low cristobalite (SiO2), substitutional B on the Si site, 1-in-8 replacement | PBEsol | substitution energy 4.1 eV
Se (Pbam, #55) | PBEsol | cell parameter a 4.058 Å | cell parameter along the b axis 7.853 Å | c-axis length 2.778 Å | crystal density 5.927 g/cc; vs experiment: Se (grey, P3121): density = 4.82 g/cm³ (293 K)
BaNiF4 (Cmc2_1, #36) | PBEsol | max. atomic spin moment ms 1.683 Bohr magnetons; vs experiment: ordered moment = 2 μB (for Ni, roughly, at 4.2 K, by neutron diffraction, on a powder)
CoPtGeSi (P2_1, #4) | PBE | minimum atomic pair distance r_min 2.367 Å